PBE+U predicts that Au2CoGaF7 (space group Imma) has a volume of 14.2 Å3/atom.
DFT-PBEsol gives ordered YRe2Si0.5Ge0.5C (space group Amm2) (-1.6% biaxial strain in the (001) plane) a volume of 15.3 Å3/atom.
DFT (LDA) predicts that ZrSSe (space group P3m1) has a volume of 22.3 Å3/atom.
PBE+U predicts that RbFe3F10 (space group I-42m) has a volume of 11.2 Å3/atom.
DFT-PBEsol gives SrSc2ZrO6 (space group Pmc21) a volume of 12.0 Å3/atom.
DFT-PBE predicts that CdSnO3 (space group C2/m) (-1% biaxial strain in the (001) plane) has a volume of 13.9 Å3/atom.
DFT-PBEsol gives Sc5Al2N7 (space group C2/m) a volume of 10.4 Å3/atom.
PET-MAD-S 1.6+D3(BJ) (machine-learned potential) predicts that Sr2SnTiO6 (space group I4/m) has a volume of 12.5 Å3/atom.
DFT-PBE predicts that LaMnO3 (space group Pm-3m) (at 12 GPa) has a volume of 11.1 Å3/atom. Experimentally, LaMnO3 (Pnma) at ambient pressure has a volume of 12.12 Å³/atom (diffraction).
PET-OMAD-S (machine-learned potential) gives LiTiPt2 (space group Fm-3m) a volume of 14.0 Å3/atom.
PBEsol+U gives rutile MoO2 (space group P4_2/mnm) a volume of 11.0 Å3/atom. Experiment gives it a volume of 11.02 Å³/atom (diffraction).
EAM (force field) predicts that CuFe (space group P-6m2) (-2% biaxial strain in the (10-10) plane) has a volume of 11.7 Å3/atom.
rigid-ion Morse (force field) predicts that Cu2ZnSnO4 (space group P-3m1) (-1.5% biaxial strain in the (0001) plane) has a volume of 12.9 Å3/atom.
DFT-PBE gives LaLuO3 (space group P3m1) (+0.5% biaxial strain in the (0001) plane) a volume of 14.9 Å3/atom.
DFT-r2SCAN predicts that ordered Cd0.25Zn0.75S0.75Te0.25 (space group P3m1) has a volume of 23.0 Å3/atom.
DFT-PBE gives SiO2 (space group I4/mmm) a volume of 18.1 Å3/atom. When SiO2 (P3221) is measured, the volume is 12.56 Å³/atom (diffraction).